First-principles data

| crystal | space group | system | method | result | observed |
|---|---|---|---|---|---|
| HfO2 | P42/nmc, no. 137 | temperature: 300 | HSE06 hybrid DFT | BTE-predicted c-direction phonon thermal conductivity κph at 300 K in HSE06 3.76 W/m-K | HfO2 (phase not stated): thermal conductivity 1.73 W/(m K) (ceramic) |
| MgGeO3 ilmenite | - | temperature: 300 | HSE06 hybrid DFT | BTE-predicted c-direction phonon thermal conductivity κph at 300 K in HSE06 13.98 W/m-K | - |
| GeAs2 | Pbam, no. 55 | temperature: 300 | HSE06+D3 | BTE-predicted c-direction phonon thermal conductivity κph at 300 K in HSE06 23.22 W/m-K | - |
| sulvanite Cu3NbS4 | P-43m | temperature: 300 | HSE06 hybrid DFT | BTE-predicted c-direction phonon thermal conductivity κph at 300 K in HSE06 3.90 W/m-K | thermal conductivity 2.71 W/(m K) (polycrystal, 323 K, laser flash) |
| TiMgBi2O6 | R3, no. 146 | temperature: 300 | HSE06 hybrid DFT | BTE-predicted c-direction phonon thermal conductivity κph at 300 K in HSE06 2.21 W/m-K | - |
| CaAs2P | P-1, no. 2 | temperature: 300 | HSE06 hybrid DFT | BTE-predicted c-direction phonon thermal conductivity κph at 300 K in HSE06 4.36 W/m-K | - |
| ordered Mg0.5Cd0.5Te | P-4m2, no. 115 | temperature: 300 | HSE06 hybrid DFT | BTE-predicted c-direction phonon thermal conductivity κph at 300 K in HSE06 5.72 W/m-K | - |
| WSc2O6 | P42/mnm, no. 136 | temperature: 300 | HSE06 hybrid DFT | BTE-predicted c-direction phonon thermal conductivity κph at 300 K in HSE06 9.32 W/m-K | - |
| TiC2O6 | Pa-3, no. 205 | temperature: 300 | HSE06 hybrid DFT | BTE-predicted c-direction phonon thermal conductivity κph at 300 K in HSE06 1.45 W/m-K | - |
| HgK2SiTe4 | I-42m, no. 121 | temperature: 300 | HSE06 hybrid DFT | BTE-predicted c-direction phonon thermal conductivity κph at 300 K in HSE06 0.92 W/m-K; κL enhancement of the isotopically pure crystal over natural abundance at 300 K in HSE06 2.5 % | - |
| GaSiO3 | P-31m, no. 162 | temperature: 300 | HSE06 hybrid DFT | BTE-predicted c-direction phonon thermal conductivity κph at 300 K in HSE06 30.80 W/m-K | - |
| AgYTe2 | P-421m, no. 113 | temperature: 300 | HSE06 hybrid DFT | BTE-predicted c-direction phonon thermal conductivity κph at 300 K in HSE06 1.12 W/m-K | - |
| BeTe | F-43m | temperature: 300 | HSE06 hybrid DFT | BTE-predicted c-direction phonon thermal conductivity κph at 300 K in HSE06 87.15 W/m-K | - |
| GaMg2PN4 | Pmn21, no. 31 | temperature: 300 | HSE06 hybrid DFT | BTE-predicted c-direction phonon thermal conductivity κph at 300 K in HSE06 51.74 W/m-K | - |
| InHg2AgS4 | I-42m, no. 121 | temperature: 300 | HSE06 hybrid DFT | BTE-predicted c-direction phonon thermal conductivity κph at 300 K in HSE06 1.04 W/m-K; κL enhancement of the isotopically pure crystal over natural abundance at 300 K in HSE06 0.24 % | - |
| Mg3V2O8 | Cmce | temperature: 300 | HSE06 hybrid DFT | BTE-predicted c-direction phonon thermal conductivity κph at 300 K in HSE06 8.71 W/m-K | - |
| AlCdCuTe3 | C222, no. 21 | temperature: 300 | HSE06 hybrid DFT | BTE-predicted c-direction phonon thermal conductivity κph at 300 K in HSE06 4.64 W/m-K | - |
| Al4As2O9 | Pbam, no. 55 | temperature: 300 | HSE06 hybrid DFT | BTE-predicted c-direction phonon thermal conductivity κph at 300 K in HSE06 20.64 W/m-K | - |
| FeAs4 | C2221, no. 20 | temperature: 300 | HSE06 hybrid DFT | BTE-predicted c-direction phonon thermal conductivity κph at 300 K in HSE06 13.19 W/m-K | - |
| Ba5Ta4O15 | P-3m1 | temperature: 300 | HSE06 hybrid DFT | BTE-predicted c-direction phonon thermal conductivity κph at 300 K in HSE06 1.72 W/m-K | - |
| CaSO3 | R-3 | temperature: 300 | HSE06 hybrid DFT | BTE-predicted c-direction phonon thermal conductivity κph at 300 K in HSE06 2.34 W/m-K | - |
| rhombohedral Bi2Se3 | - | temperature: 300 | HSE06+D3 | BTE-predicted c-direction phonon thermal conductivity κph at 300 K in HSE06 1.34 W/m-K | thermal conductivity 2.4 W/(m K) (tetradymite, 300 K) |
| CdAlBiTe | Pca21 | temperature: 300 | HSE06 hybrid DFT | BTE-predicted c-direction phonon thermal conductivity κph at 300 K in HSE06 4.33 W/m-K | - |
| Hg2MgSe3 | Imm2, no. 44 | temperature: 300 | HSE06 hybrid DFT | BTE-predicted c-direction phonon thermal conductivity κph at 300 K in HSE06 1.29 W/m-K | - |